[r²SCAN+U] MnV2O5 (space group C2/c): ρ = 4.23 g/cc, energy relative to competing phases = 74 meV per atom
[r²SCAN+U+rVV10] K3Fe2Cl9 (space group Cm, no. 8): maximum atomic magnetic moment μ_max = 3.97 μB, saturation magnetization = 0.00 T, magnetic energy difference ΔE = E_other − E_FM (lowest-energy other order) = -60 meV per magnetic atom
[r2SCAN] NaMnP (space group P4/nmm, no. 129): maximum atomic magnetic moment μ_max = 3.76 μB, saturation magnetization = 0.00 T, magnetic energy difference ΔE = E_other − E_FM (lowest-energy other order) = -717 meV per magnetic atom; vs observed: ordered moment 3.63 μB (for Mn, at 15 K, by neutron diffraction)
[r2SCAN] SiC (space group Cmc2_1, no. 36): cell volume per atom = 11 Å^3/atom; vs observed: SiC (R3m): volume 10.35 Å³/atom (diffraction)
[r2SCAN] ReBe2 (space group Fd-3m, no. 227): cell volume per atom = 10 Å^3/atom
[r2SCAN] RbGa15O23 (space group R-3m, no. 166), without spin polarization: ρ = 6.05 g/cc, cohesive energy (E_coh) = 4.83 eV/atom
[HSE06] Cs3As11 (space group C2, no. 5): calculated E_g = 1.8 eV
[r2SCAN] EuYF5 (space group P4/nbm, no. 125): formation energy = -4.3 eV/atom
[r²SCAN+rVV10] CdGaAlTe4 (space group I-4, no. 82): ρ = 5.30 g/cc, energy relative to competing phases = 2 meV per atom, cohesive energy (E_coh) = 3.09 eV/atom
[r2SCAN] CsMnAs (space group P4/nmm, no. 129): bulk modulus B = 18 GPa
[r²SCAN+rVV10] CuC4N3 (space group R-3c): cell volume per atom = 11 Å^3/atom
[HSE06] KBiClF6 (space group Cm): calculated lowest direct bandgap = 2.73 eV
[r²SCAN+rVV10] NiO2 (space group Pa-3, no. 205): ρ = 5.68 g/cc, cohesive energy (E_coh) = 4.33 eV/atom
[r2SCAN] HfNiBe (space group Cmcm): net magnetic moment μ = 0.0 μB per atom
[r²SCAN+rVV10] LiNb2Se4 (space group P-3m1, no. 164): ρ = 6.12 g/cc, cohesive energy (E_coh) = 4.86 eV/atom, N(E_F) = 0.49 per eV per atom
[r²SCAN+U+rVV10] CoMoI5 (space group C2/m, no. 12): maximum atomic magnetic moment μ_max = 2.60 μB, saturation magnetization = 0.00 T, magnetic energy difference ΔE = E_other − E_FM (lowest-energy other order) = -16 meV per magnetic atom
[r²SCAN+rVV10] Ca2Pt3O8 (space group R-3m, no. 166): ρ = 7.75 g/cc, energy relative to competing phases = 7 meV per atom, cohesive energy (E_coh) = 5.08 eV/atom
[r²SCAN+U] Li5Mn4O10 (space group P1, no. 1) (remark: the magnetic order is undecided): net magnetic moment μ = 0.7 μB per atom
[r²SCAN+rVV10] CsBrCl (space group I4/mmm, no. 139): formation energy = -1.6 eV/atom
[HSE06] rhombohedral double perovskite Sr2CrOsO6: calculated lowest direct bandgap = 3.00 eV, ρ = 7.21 g/cc
[r²SCAN+rVV10] Cs2SiTeO6 (space group P-31c, no. 163): net magnetic moment μ = 0.0 μB per atom
[PBE] GdMgAu2 (space group P4/mmm, no. 123): cell volume per atom = 22 Å^3/atom
[HSE06+D3] BeGeF4 (space group C222_1, no. 20): net magnetic moment μ = 0.0 μB per atom
[r²SCAN+rVV10] EuH2S2 (space group R-3m): calculated E_g = 0.6 eV